First-principles data

According to DFT-r2SCAN, Na6Mg2(CO3)4(SO4) (space group Fd-3) has a cell volume per atom of 11.4 A^3/atom. When Na6Mg2(CO3)4(SO4) (Fd-3) is measured, the volume is 11.59 Å³/atom (298 K, diffraction).
According to DFT-r2SCAN, Nb3SrO6 (space group P-62m) has a cell volume per atom of 14.1 A^3/atom.
At the DFT-r2SCAN level, RuCeSi (space group P4/nmm) shows a cell volume per atom of 20.4 A^3/atom. When it is measured, the volume is 20.24 Å³/atom (diffraction).
According to DFT-r2SCAN, LiAlS2O8 (space group P-4) has a cell volume per atom of 14.6 A^3/atom.
At the r2SCAN+rVV10 level, Pb4Sr3Te7 (space group R3) shows a cell volume per atom of 35.6 A^3/atom.
According to DFT-r2SCAN, AlLuO3 (space group R3c) has a cell volume per atom of 10.0 A^3/atom.
At the r2SCAN+rVV10 level, K3BH4 (space group P3m1) shows a cell volume per atom of 27.6 A^3/atom.
According to DFT-r2SCAN, Nb3TaB4O16 (space group P-4m2) has a cell volume per atom of 8.9 A^3/atom.
At the DFT-r2SCAN level, PbSnAs2O8 (space group C2/m) shows a cell volume per atom of 14.5 A^3/atom.
According to DFT-PBEsol, Cu2LiAs (space group Fm-3m) has a cell volume per atom of 12.7 A^3/atom.
At the DFT-r2SCAN level, InP shows a cell volume per atom of 25.7 A^3/atom. Experiment gives it a volume of 25.03 Å³/atom (diffraction).
According to DFT-r2SCAN, Ba4O3(O2) (space group I4mm) has a cell volume per atom of 20.1 A^3/atom.
At the r2SCAN+rVV10 level, Mg5SrAs4 (space group P2/m) shows a cell volume per atom of 24.1 A^3/atom.
According to r2SCAN+rVV10, spinel MgLu2Se4 has a cell volume per atom of 26.5 A^3/atom.
According to r2SCAN+rVV10, Ga2Hg3Te5Br2 (space group C2) has a cell volume per atom of 33.1 A^3/atom.
According to r2SCAN+rVV10, Rb2PdTe2 (space group Immm) has a cell volume per atom of 34.6 A^3/atom.
At the r2SCAN+rVV10 level, HfPr3Sb5 (space group P63/mcm) shows a cell volume per atom of 27.6 A^3/atom.
According to DFT-r2SCAN, Sn4BaTe3S2 (space group R-3m) has a cell volume per atom of 31.0 A^3/atom.
According to DFT-r2SCAN, Ir2LaB2C (space group I4/mmm) has a cell volume per atom of 13.1 A^3/atom.
At the DFT-r2SCAN level, Ga3Ru2CoGe2 (space group P-1) shows a cell volume per atom of 14.5 A^3/atom.
According to DFT-r2SCAN, AuThSi (space group P-6m2) has a cell volume per atom of 22.3 A^3/atom. In experiments on AuThSi (P-6m2), the volume is 21.81 Å³/atom (diffraction).
According to DFT-r2SCAN, RhLaSi (space group P4/nmm) has a cell volume per atom of 22.1 A^3/atom.
According to r2SCAN+rVV10, FeSrP (space group P4/nmm) has a cell volume per atom of 22.6 A^3/atom.
According to r2SCAN+rVV10, W2Cs2O7 (space group R-3m) has a cell volume per atom of 27.6 A^3/atom.